{"compound": "orthorhombic Sr2Ga3", "space_group": "Cmcm, orthorhombic", "method": "the RPA on formation and cohesion (on PBEsol's orbitals)", "compound formation energy from RPA total energies [eV/atom]": -0.49, "cohesive energy E_coh from ACFDT-RPA [eV/atom]": 2.68}
{"compound": "tetragonal ZrCo2Si2", "space_group": "I4/mmm, tetragonal", "method": "PBE", "net spin moment [Bohr magnetons per atom]": 0.00}
{"compound": "vacancy-ordered double perovskite Rb2PdBr6", "space_group": "Fm-3m", "method": "r²SCAN", "ΔEf [eV/atom]": -1.15}
{"compound": "orthorhombic Ni3FeO4", "space_group": "Cmmm, orthorhombic", "method": "r²SCAN+U", "theoretical VBM–CBM gap [eV]": 1.54}
{"compound": "trigonal K3YIr2O9", "space_group": "P-3m1, trigonal", "method": "HSE06", "largest site-resolved magnetic moment [μ_B]": 1.06, "volume magnetization μ0M [T]": 0.00, "energy of the lowest non-ferromagnetic order relative to the ferromagnetic state [meV per magnetic atom]": -153}
{"compound": "pyrite-type platinum diphosphide", "method": "HSEsol", "theoretical smallest direct gap [eV]": 2.23, "ρ [g cm⁻³]": 9.40, "signed distance to the hull of all other phases (positive above) [meV atom⁻¹]": -384, "expt.": "density 9.01 g/cm³"}
{"compound": "tetragonal SrZn2", "space_group": "P42/mmc, tetragonal", "system": "spin-unpolarized", "method": "r²SCAN", "ρ [g cm⁻³]": 4.80, "E_coh [eV/atom]": 1.83, "N(EF) [per eV per atom]": 0.64}
{"compound": "Na(NH3)NH2", "space_group": "Cc", "method": "r²SCAN", "cell volume per atom [Å³/atom]": 9.7}
{"compound": "orthorhombic Tl4HgTe2Se", "space_group": "Iba2, orthorhombic", "method": "r²SCAN+rVV10", "bulk modulus B [GPa]": 26}
{"compound": "monoclinic Cu2MgAl2Te5", "space_group": "C2, monoclinic", "method": "r²SCAN", "cell volume per atom [Å³/atom]": 28.6}
{"compound": "rhombohedral SrTiO3 (STO)", "space_group": "R-3c, rhombohedral", "method": "HSE06", "theoretical VBM–CBM gap [eV]": 3.40, "expt.": "SrTiO3 (cubic perovskite): band gap 3.3 eV (stated as direct at zone centre)"}
{"compound": "GdRhBiH2", "space_group": "P63/mmc", "method": "r²SCAN", "bulk modulus B [GPa]": 100}
{"compound": "Ba2Cd(BO3)2", "space_group": "C2/m", "method": "r²SCAN", "net spin moment [Bohr magnetons per atom]": 0.00}
{"compound": "Lu2YPt2", "space_group": "Pnma", "method": "r²SCAN", "ΔEf [eV/atom]": -1.14}
{"compound": "Rb2MgCrF6", "space_group": "P4/mmm", "method": "r²SCAN+U", "net spin moment [Bohr magnetons per atom]": 0.00}
{"compound": "PtSc2MoO6", "space_group": "Cmmm", "method": "r²SCAN", "theoretical smallest direct gap [eV]": 1.30}
{"compound": "orthorhombic NiCr(CN2)2", "space_group": "Pnnm, orthorhombic", "method": "r²SCAN+rVV10", "ΔEf [eV/atom]": -0.14}
{"compound": "monoclinic LiAg3Bi2O6", "space_group": "C2, monoclinic", "method": "DD-r²SCANH with spin-orbit coupling", "smallest vertical gap relative to the band gap Eg, both from DD-r2SCANH [eV]": 0.19}
{"compound": "U2Hf", "space_group": "P6/mmm", "method": "r²SCAN", "ρ [g cm⁻³]": 17.56, "signed distance to the hull of all other phases (positive above) [meV atom⁻¹]": 80, "E_coh [eV/atom]": 5.68, "N(EF) [per eV per atom]": 1.34}
{"compound": "monoclinic AgVP2Se6", "space_group": "C2, monoclinic", "method": "r²SCAN+rVV10", "remark": "the magnetic order is undecided", "largest site-resolved magnetic moment [μ_B]": 1.85, "volume magnetization μ0M [T]": 0.10, "energy of the lowest non-ferromagnetic order relative to the ferromagnetic state [meV per magnetic atom]": 1, "expt.": "saturation moment per atom 0.15 μB (isothermal magnetization)"}
{"compound": "tetragonal V5S4", "space_group": "I4/m, tetragonal", "method": "PBE", "modulus of rigidity [GPa]": 82, "elastic modulus [GPa]": 205}
{"compound": "rhombohedral Na3MgSbTe", "space_group": "R3m, rhombohedral", "method": "r²SCAN+rVV10", "cell volume per atom [Å³/atom]": 29.4}
{"compound": "Li4(N3)Cl3", "space_group": "C2/m", "method": "r²SCAN", "cell volume per atom [Å³/atom]": 14.6}
{"compound": "orthorhombic GePO2F5", "space_group": "I212121, orthorhombic", "method": "r²SCAN", "cell volume per atom [Å³/atom]": 13.3}
{"compound": "trigonal Li2SnSe3", "space_group": "P-31m, trigonal", "method": "HSE06", "theoretical VBM–CBM gap [eV]": 1.27}
{"compound": "monoclinic Hg3Te2", "space_group": "P21, monoclinic", "method": "r²SCAN", "cell volume per atom [Å³/atom]": 35.0}
{"compound": "BaMoN2", "space_group": "P4/nmm", "method": "r²SCAN", "ρ [g cm⁻³]": 6.56, "E_coh [eV/atom]": 4.98, "N(EF) [per eV per atom]": 0.51}
{"compound": "perovskite sodium iron trifluoride", "method": "r²SCAN+rVV10", "ΔEf [eV/atom]": -2.64}
{"compound": "triclinic Sr2Lu6O11", "space_group": "P1, triclinic", "method": "HSE06", "theoretical smallest direct gap [eV]": 5.29, "ρ [g cm⁻³]": 8.88, "signed distance to the hull of all other phases (positive above) [meV atom⁻¹]": 49}
{"compound": "tetragonal RbCoCl3 (rubidium cobalt trichloride)", "space_group": "P4/mmm, tetragonal", "method": "r²SCAN+rVV10", "ρ [g cm⁻³]": 3.64, "signed distance to the hull of all other phases (positive above) [meV atom⁻¹]": 35, "E_coh [eV/atom]": 3.51}
{"compound": "elpasolite cesium sodium lanthanum chloride", "space_group": "Fm-3m, cubic", "method": "G0W0@r²SCAN (with r²SCAN's spin-orbit coupling added)", "smallest direct bandgap in single-shot GW (G₀W₀) with spin–orbit effects [eV]": 8.24, "theoretical ΔEg (direct minus fundamental, SOC-corrected G0W0) [eV]": 0.00}
{"compound": "tetragonal RbLiI2", "space_group": "I-42d, tetragonal", "method": "r²SCAN+rVV10", "cell volume per atom [Å³/atom]": 38.4}